First-principles data

According to optB86b-vdW, the (100) surface plane of NbNi3 (space group Pmmn) (t_film = 8.4 Å) has a WF of 4.9 eV. According to GGA-PBEsol, the (001) surface of NbIrSi (space group Pnma) (7.3 Å film) has a surface energy of 3.1 J/m^2. According to DFT-LDA, the (110) surface plane of zircon-type ScAsO4 (t_film = 9.7 Å) has an E_vac − E_CBM of 5.1 eV. According to GGA-PBE, a neutral Se vacancy (site 4 of 6) in a sheet of BiSb3Se6 (20-atom cell) has a WF of 4.7 eV. According to AM05, the (101) surface plane of Nb4CoSi (space group P4/mcc) (t_film = 5.8 Å) has an electronic density of states near the Fermi level (within about 0.2 eV) of 1.085 states/eV per atom. At the PBE+D3(BJ) level, a nanosheet of TiSnS2Se2 (space group C2/m) (1L) shows an electronic density of states near the Fermi level (within about 0.2 eV) of 0.215 states/eV per atom. According to GGA-PBEsol, the (001) surface plane of ZrNbP (space group Pnma) (t_film = 8.2 Å) has a nearest-neighbor distance averaged over all atoms of 2.562 angstrom, a separation of the film's two opposite outermost atomic planes of 6.479 angstrom and a smallest interatomic separation of 2.505 angstrom. At the PET-MAD-S 1.6 (machine-learned potential) level, a neutral Vac_C center in Hf2ZrCN2 (space group Imm2) (relative to the pure elements, supercell of 30 atoms) shows a defect formation enthalpy ΔH_f of 2.1 eV. At the r2SCAN+D3(BJ)-ATM level, the (010) surface plane of β-TaNO (t_film = 10.1 Å) shows an E_vac − E_CBM of 2.3 eV. At the HSE06 hybrid DFT level, the (11-20) surface of Sn2GeSi (space group R3m) (4.3 Å film, hydrogen-capped) shows a computed bandgap of 2.4 eV. At the DFT-LDA level, GeSb2Se4 (space group R3m) shows a computed bandgap of 0.2 eV. According to r2SCAN meta-GGA, a Sb_Si center (site 2 of 2) in ordered Sn0.25Si0.25Ge0.5 (space group R3m) (1/8 substitution) (remark: doubtful: it includes the strain energy of another functional's geometry) has a ΔE_sub of 0.5 eV. According to MACE-MPA-0 (machine-learned potential), Be3Y2As4 (space group P-6m2) has a C44 of 25.42 GPa and a highest Γ-point phonon frequency of the simulation cell of 638.6 cm⁻¹. According to HSEsol, a neutral Vac_O center (site 2 of 6) in MgCd2Zn3O6 (space group P3m1) (36-atom simulation cell) has a computed largest spacing between adjacent energy levels near the Fermi level of 1.607 eV and a computed highest occupied to lowest unoccupied eigenvalue gap of 1.607 eV. At the DFT-LDA level, TaPbSe2 (space group P-6m2) shows a mean magnitude of the group velocity on the Fermi surface of 5.136 10⁵ m/s. According to r2SCAN+rVV10, 3R-WS2 (space group R3m) has a direction-averaged hole mass m_h (harmonic mean) of 0.655 mₑ. In the lab, WS2 (single layer, P63/mmc) shows a hole mass of 0.39 m_e (monolayer, film, 300 K, parabolic fit of ARPES bands). According to PBE+D3, ordered Sn0.25Si0.25Ge0.5O2 (space group P2) has an enthalpy of mixing ΔH_mix from the P2 end members SnGe3O8 and SnSi3O8 of -6.388 meV atom⁻¹. At the GGA-PBE level, the (110) surface of In2TeSe (space group P4/mmm) (12.2 Å film) shows a computed bandgap of 0.0 eV. At the PET-OMAD-S (machine-learned potential) level, Sb substituting for Si (site 4 of 5) in Sn3Si5 (space group P1) (1 in 20) shows a ΔE_sub of 0.3 eV. At the SevenNet-l3i5 (machine-learned potential) level, CoPtNi (space group Imm2) shows a formation energy of -0.1 eV per atom. According to GGA-PBEsol, the (010) surface plane of Ir3Rh (space group C2/m) (t_film = 5.4 Å) has an electronic density of states near the Fermi level (within about 0.2 eV) of 1.856 states/eV per atom. At the revPBE+D3(BJ) level, the (110) surface of SrCaPCl (space group P4/mmm) (6.1 Å film) shows an E_vac − E_VBM of 3.5 eV. According to r2SCAN+rVV10, α-GdC2 (remark: not the ground state) has a net magnetic moment μ of 2.3 Bohr magnetons per atom. At the GGA-PBEsol level, the (0001) surface plane of Mo3TlTe3 (space group P6_3/m) (t_film = 9.1 Å) shows an E_vac − E_VBM of 4.5 eV. According to GGA-PBEsol, the (11-20) surface plane of NiAs-type NiBi (space group P6_3/mmc) (t_film = 10.3 Å) has an electronic density of states near the Fermi level (within about 0.4 eV) of 0.635 states/eV per atom. According to r2SCAN+rVV10, the (100) surface of Mg4CdS5 (space group I-4m2) (8.1 Å film) has an E_vac − E_CBM of 3.3 eV. At the MACE-MPA-0+D3(BJ) (machine-learned potential) level, a sheet of Mo4S5SeTe2 (space group Cm) (1 layer) shows a formation energy of -0.6 eV per atom. At the PBE+D3(BJ) level, a neutral Sb_Bi center (site 2 of 4) in Bi2SbTe3 (space group P3m1) (36-atom simulation cell) shows a mean outward displacement of first-shell atoms from the defect site of -0.050 angstrom and a largest displacement of a host atom of 0.058 angstrom. At the PET-OMat-S (machine-learned potential) level, ordered In0.6Al0.4As0.4Sb0.6 (space group Imm2) shows a G_Hill of 24.15 GPa, an E_Hill of 61.68 GPa, a ν_VRH of 0.277, a Vickers hardness H_V from an empirical formula of 3.647 GPa, a polycrystalline longitudinal elastic wave velocity v_l of 4.004 km/s and a polycrystalline transverse sound velocity of 2.224 km/s. At the PBE+D3(BJ) level, a nanosheet of PtPdS4 (space group P2/m) (1L) shows an energy of cleavage of 0.6 J/m^2. At the r2SCAN meta-GGA level, K4ZnP2 (space group R-3m) (remark: doubtful: it includes the strain energy of another functional's geometry) shows a formation energy of -0.5 eV per atom. According to GGA-PBE, the (110) surface of FeCoNi2B2 (space group Fmm2) (3.6 Å film) has a surface energy of 2.3 J/m^2.